| formula | symmetry | case | method | remark | result | experiment |
|---|---|---|---|---|---|---|
| rhombohedral Ru$_2$CoCu$_4$Al | R3m, rhombohedral | Pb-for-Al substitution, substituted fraction x = 1/4 | r2SCAN | - | unit-cell edge length a 4.152 angstrom; c-axis length 20.45 angstrom; average distance from the dopant site to its 14 nearest neighbors 2.805 angstrom; relative change in volume per atom 2.715 % | - |
| RhNiGe4 | C2/m | - | r2SCAN | - | density of states within about 0.4 eV of the Fermi energy 0.350 states/eV per atom | - |
| stannite Cu2ZnGeS4 | I-42m | - | HISS | - | theoretical largest energy gap near the Fermi level 2.374 eV; theoretical energy gap between occupied and unoccupied states 2.374 eV | band gap = 2.25 eV (stannite, 300 K, direct) |
| rock-salt GaTe(001) surface | Fm-3m, cubic | thickness t = 14.5 Å | r2SCAN | doubtful | E$_{vac}$ − E$_F$ 4.7 eV | - |
| rhombohedral TaNbCN | R-3m, rhombohedral | Bi-for-Nb substitution, substituted fraction x = 1/8 | PBEsol | - | energy of substitution 6.7 eV | - |
| rhombohedral Ni$_3$In$_2$Se$_2$ | R-3m, rhombohedral | Al-for-Ni substitution, substituted fraction x = 1/12 | r2SCAN+rVV10 | - | energy of substitution 0.2 eV | - |
| orthorhombic ordered Si$_{0.5}$Ge$_{0.5}$(110) surface | Fmmm, orthorhombic | 12.7 Å thick hydrogen-passivated film | LDA | - | valence band maximum below the vacuum level 4.5 eV | - |
| hexagonal PdCoGe | P-62m, hexagonal | neutral Co-on-Ge antisite (next to 3 Co, 2 Ge and 6 Pd), 27-atom supercell, elemental reference states | HSE06 | not the ground state; doubtful: it includes the strain energy of another functional's geometry | formation enthalpy 0.7 eV | - |
| tetragonal CaZr$_4$Zn$_5$(101) surface | P4/mmm, tetragonal | thickness t = 9.9 Å | r2SCAN+D3(BJ) | - | density of states within about 0.2 eV of the Fermi energy 0.810 states/eV per atom | - |
| pyrite-type GeN$_2$ | - | Ga-for-N substitution, substituted fraction x = 1/16 | HSE06 | - | theoretical largest energy gap near the Fermi level 1.054 eV; theoretical energy gap between occupied and unoccupied states 0.000 eV | - |
| triclinic MnBiVO$_5$ | P1, triclinic | - | HSE06 | - | theoretical largest energy gap near the Fermi level 3.425 eV; theoretical energy gap between occupied and unoccupied states 3.425 eV; largest atomic spin magnetic moment 4.381 μB | MnBiVO5 (P-1): band gap = 1.8 eV (powder, diffuse reflectance) |
| ZrNb5Mo10 | I-42m | close pair | PET-OMat-S (machine-learned potential) | - | pair interaction energy (negative = attractive) -0.025 eV | - |